{"compound": "CaSrO₂", "space_group": "P4/mmm", "system": "pressurized to 4 GPa", "method": "rigid-ion Morse (force field)", "cell volume per atom [Å³/atom]": 14.7}
{"compound": "Pb5SnS4Se2", "space_group": "P-3m1", "method": "LC-ωPBE", "cell volume per atom [Å³/atom]": 26.7}
{"compound": "PtWZr₆", "space_group": "I4/mmm", "system": "uniaxial strain ∥ [110]: -0.8%", "method": "HSE06 hybrid DFT", "cell volume per atom [Å³/atom]": 20.6}
{"compound": "ZnMoB₄", "space_group": "Immm", "method": "BEEF-vdW", "cell volume per atom [Å³/atom]": 9.0}
{"compound": "KRb2Cu3As2", "space_group": "R-3m", "method": "r2SCAN meta-GGA", "cell volume per atom [Å³/atom]": 26.6}
{"compound": "tungsten diselenide (WSe₂)", "space_group": "P6₃mc", "method": "rVV10", "cell volume per atom [Å³/atom]": 21.5, "measured": "WSe2 (P63/mmc): volume 20.26 Å³/atom (diffraction)"}
{"compound": "InYGe₂O₇", "space_group": "C2", "system": "biaxial ε∥ = -1%, (001) plane", "method": "r2SCAN+rVV10+SOC", "cell volume per atom [Å³/atom]": 13.2}
{"compound": "Cd₄RbP₂As", "space_group": "P4/mmm", "method": "DFT-LDA", "cell volume per atom [Å³/atom]": 24.3}